Calculated properties

Experimentally, Co2FeSi (Fm-3m) has a saturation moment per atom of 1.492 μB (L2_1 Heusler, 5 K, SQUID magnetometry). PBEsol predicts that Co₂FeSi (Fm-3m) has a magnetization M of 1.29 μB/atom.
AM05 predicts that the (11-20) Pd₂NiAu surface (R-3m) (4.1 Å film) has a magnetization M of 0.36 μB/atom.
vdW-DF2 predicts that the (10-11) surface of Pd2Ni3 (R-3m) (4.5 Å film) has a magnetization M of 0.52 μB/atom.
BEEF-vdW gives the (110) Ca₂RuRhO₆ surface (C2/m) (11.9 Å film) (remark: doubtful) a magnetization M of 0.02 μB/atom.
r²SCAN gives the (001) VIr₂ surface (I4₁/amd) (17.3 Å film) a magnetization M of 0.17 μB/atom.
r²SCAN gives Ru₃Co₂Cu (Amm2) a magnetization M of 0.68 μB/atom.
PBEsol predicts that the (100) Mn₅Ge surface (Cmmm) (7.4 Å film) (remark: doubtful) has a magnetization M of 0.90 μB/atom.
r²SCAN gives the (101) MgZr₃Co₂ surface (P4/mmm) (8.8 Å film) a magnetization M of 0.41 μB/atom.
PBEsol gives Ca₄FeMn₂C₅ (C2/m) a magnetization M of 0.50 μB/atom.
r²SCAN predicts that the (100) Co₅Pt₂ surface (C2/m) (8.0 Å film) has a magnetization M of 1.55 μB/atom.
HSEsol predicts that the (001) CrCu₈ surface (I4/mmm) (7.3 Å film) has a magnetization M of 0.52 μB/atom.
r²SCAN gives Y4Co4InGa (C2) a magnetization M of 0.19 μB/atom.
LAK gives CdI2-type VBr₂ (P-3m1) (remark: not the ground state) a magnetization M of 1.00 μB/atom.
HSE06 predicts that the (100) Fe₃Co surface (P4/nmm) (7.0 Å film) has a magnetization M of 2.74 μB/atom.
PBEsol predicts that Sr₃PbCu₂O₆ (C2) has a magnetization M of 0.00 μB/atom.
r²SCAN gives Co3NiMn4 (Im-3m) a magnetization M of 2.15 μB/atom.